Calculated properties

r2SCAN predicts that magnesium zinc lead arsenide (MgZnPb2As4) (I-4, tetragonal) has a mean atomic volume of 27.9 Å³/atom.
PBEsol predicts that WPd4 intermetallic (I4/m, tetragonal) has a mean atomic volume of 14.5 Å³/atom.
AM05 gives Li2BaCaBi2 intermetallic (P-3m1, trigonal) a mean atomic volume of 28.8 Å³/atom.
SevenNet-l3i5 (machine-learned potential) gives B1 indium nitride (uniaxially strained by +1.5% along [110]) a mean atomic volume of 13.2 Å³/atom. As measured, unstrained InN (P63mc) has a volume of 15.39 Å³/atom (diffraction).
PET-OMAD-S (machine-learned potential) gives TiAuIn intermetallic (F-43m, cubic) a mean atomic volume of 20.3 Å³/atom.
PET-MAD-S 1.6 (machine-learned potential) predicts that AgIn intermetallic (P21/m, monoclinic) has a mean atomic volume of 20.8 Å³/atom.
MS0 predicts that indium gallium aluminum phosphide (InGaAl4P6) (P3m1, trigonal) (ε_biax = -1% in the (0001) plane) has a mean atomic volume of 21.0 Å³/atom.
PET-MAD-S 1.6+D3(BJ) (machine-learned potential) gives chalcopyrite CdSnSb2 a mean atomic volume of 34.3 Å³/atom.
HSE06 predicts that Cu10SnGe (C2/m) has a mean atomic volume of 13.0 Å³/atom.
PET-OMAD-S (machine-learned potential) gives RbLiWO4 (I-4) a mean atomic volume of 18.5 Å³/atom.
OFR2 predicts that CuHg2AlS4 (I-42m) has a mean atomic volume of 21.7 Å³/atom.
PBEsol predicts that potassium sodium niobium oxide (K2NaNbO4) (I-4, tetragonal) has a mean atomic volume of 18.9 Å³/atom.